Computed values

PBEsol run on cubic Ba2ScRuO6 [Fm-3m, cubic], europium-on-barium substitution (Eu_{Ba}), 1/6 substitution (remark: not the ground state) finished: unit-cell parameter a = 8.048 Å, mean dopant–neighbour distance over the 12 closest atoms = 2.789 Å, volumetric strain based on volume per atom = -1.245 %
PBEsol run on MoSi2-type Au2Al, platinum-on-aluminum substitution (Pt_{Al}), 1/9 substitution finished: unit-cell parameter a = 3.283 Å, length of lattice vector c = 8.997 Å, mean dopant–neighbour distance over the 14 closest atoms = 2.941 Å, volumetric strain based on volume per atom = 0.207 %
PBEsol run on Heusler DyPd2Pb finished: unit-cell parameter a = 6.784 Å, calculated density = 12.39 g/cm^3, average nearest-neighbour interatomic distance = 2.937 Å, average distance from Pb to its 8 nearest neighbors = 2.937 Å; vs measured: a = 6.76 Å (powder X-ray diffraction)
HSE06 run on monoclinic K2ZrF6 [C2/c, monoclinic] finished: unit-cell parameter a = 6.594 Å, unit cell dimension b = 11.55 Å, length of lattice vector c = 6.997 Å, calculated density = 3.533 g/cm^3, average nearest-neighbour interatomic distance = 2.218 Å, conventional unit-cell parameter β = 90.02 °; vs measured: a = 6.566, b = 11.444, c = 6.942 Å (295 K, synchrotron powder X-ray diffraction, on the paper's own axes), density 3.48 g/cm³ (298 K)
r2SCAN run on tetragonal SrMg2H6 [P4/mmm, tetragonal], gold-on-magnesium substitution (Au_{Mg}), 1/8 substitution finished: unit-cell parameter a = 3.738 Å, length of lattice vector c = 8.163 Å, mean dopant–neighbour distance over the 6 closest atoms = 1.923 Å, volumetric strain based on volume per atom = -0.105 %
r2SCAN+rVV10 run on trigonal TaSn2PtSe8 [P3m1, trigonal], gallium-on-tin substitution (Ga_{Sn}) (site 2 of 2), 25% Ga doping finished: unit-cell parameter a = 3.687 Å, length of lattice vector c = 24.07 Å, mean dopant–neighbour distance over the 6 closest atoms = 2.594 Å, volumetric strain based on volume per atom = -2.231 %
r2SCAN run on zinc-blende CdTe [F-43m, cubic], tantalum-on-cadmium substitution (Ta_{Cd}), 1/16 substitution finished: unit-cell parameter a = 6.565 Å, mean dopant–neighbour distance over the 4 closest atoms = 2.742 Å, volumetric strain based on volume per atom = 0.340 %
r2SCAN run on rhombohedral La2Rh3Au [R-3m, rhombohedral] finished: unit-cell parameter a = 5.538 Å, length of lattice vector c = 13.18 Å
r2SCAN run on Ti3MoC3N [R3m], F substituting for C (site 1 of 3), 1 in 12 finished: unit-cell parameter a = 3.052 Å, length of lattice vector c = 30.14 Å, mean dopant–neighbour distance over the 6 closest atoms = 2.356 Å, volumetric strain based on volume per atom = 1.336 %
r2SCAN run on cubic TaCo4Cu [F-43m, cubic], iron-on-copper substitution (Fe_{Cu}), 1/4 substitution finished: unit-cell parameter a = 6.619 Å, mean dopant–neighbour distance over the 16 closest atoms = 2.784 Å, volumetric strain based on volume per atom = 0.106 %
r2SCAN run on tetragonal Pt2PdNi9 [P4/mmm, tetragonal] finished: unit-cell parameter a = 3.620 Å, length of lattice vector c = 10.85 Å
r2SCAN run on trigonal Pd2NiTe6 [P-31m, trigonal] finished: unit-cell parameter a = 6.937 Å, length of lattice vector c = 5.310 Å, calculated density = 7.783 g/cm^3, average nearest-neighbour interatomic distance = 2.621 Å, closest atom–atom distance = 2.594 Å
r2SCAN run on NaCuZrS3 [Cmcm], Hg substituting for Cu, 1 in 6 finished: unit-cell parameter a = 3.707 Å, unit cell dimension b = 13.08 Å, length of lattice vector c = 9.903 Å, mean dopant–neighbour distance over the 4 closest atoms = 2.490 Å, volumetric strain based on volume per atom = 2.198 %
r2SCAN run on monoclinic Pt3Si, silver-on-platinum substitution (Ag_{Pt}) (site 2 of 3), 1/24 substitution finished: unit-cell parameter a = 7.683 Å, unit cell dimension b = 7.874 Å, length of lattice vector c = 5.413 Å, mean dopant–neighbour distance over the 12 closest atoms = 2.836 Å, volumetric strain based on volume per atom = 0.507 %
PBEsol run on trigonal Co4Pd3Ni3 [P3m1, trigonal], indium-on-palladium substitution (In_{Pd}) (site 1 of 3), 8.33% In doping finished: unit-cell parameter a = 2.591 Å, length of lattice vector c = 20.63 Å, mean dopant–neighbour distance over the 12 closest atoms = 2.643 Å, volumetric strain based on volume per atom = 0.985 %
r2SCAN run on tetragonal Zr3Pt5 [P4/mmm, tetragonal], tantalum-on-zirconium substitution (Ta_{Zr}) (14-fold site), 1/12 substitution finished: unit-cell parameter a = 3.491 Å, length of lattice vector c = 11.61 Å, mean dopant–neighbour distance over the 14 closest atoms = 3.005 Å, volumetric strain based on volume per atom = -0.613 %
r2SCAN run on hexagonal CaMg3 [P6_3/mmc, hexagonal], hafnium-on-calcium substitution (Hf_{Ca}), 1/12 substitution finished: unit-cell parameter a = 6.794 Å, length of lattice vector c = 5.269 Å, mean dopant–neighbour distance over the 12 closest atoms = 3.212 Å, volumetric strain based on volume per atom = -2.001 %
r2SCAN run on FrLiWO4 [I-4] finished: unit-cell parameter a = 5.979 Å, length of lattice vector c = 8.383 Å
r2SCAN run on Ba2PbRuO6 [I4/m] finished: unit-cell parameter a = 5.934 Å, length of lattice vector c = 8.488 Å
PBEsol run on alpha-FeSi2, cobalt-on-iron substitution (Co_{Fe}), 25% Co doping finished: unit-cell parameter a = 2.679 Å, length of lattice vector c = 5.110 Å, mean dopant–neighbour distance over the 8 closest atoms = 2.353 Å, volumetric strain based on volume per atom = 0.235 %
r2SCAN run on Si4C [C2], As substituting for C, 1 in 8 finished: unit-cell parameter a = 11.15 Å, unit cell dimension b = 5.047 Å, length of lattice vector c = 7.941 Å, mean dopant–neighbour distance over the 4 closest atoms = 2.351 Å, volumetric strain based on volume per atom = 3.334 %
r2SCAN run on rhombohedral Yb9Si13Ge2 [R3, rhombohedral], well-separated dopants finished: unit-cell parameter a = 11.46 Å, length of lattice vector c = 12.48 Å, d_min(Ge–Ge) = 4.158 Å
PBEsol run on Fe3Pt2, (001) slab, ~9 Å slab cut parallel to the {100} planes of the cubic parent structure finished: unit-cell parameter a = 2.661 Å, average nearest-neighbour interatomic distance = 2.639 Å, thickness excluding van der Waals radii = 7.475 Å
PBEsol run on tetragonal Ba2CuBiO6 [I4/mmm, tetragonal], gold-on-copper substitution (Au_{Cu}), 1/4 substitution finished: unit-cell parameter a = 5.918 Å, length of lattice vector c = 8.110 Å, mean dopant–neighbour distance over the 6 closest atoms = 2.020 Å, volumetric strain based on volume per atom = 3.272 %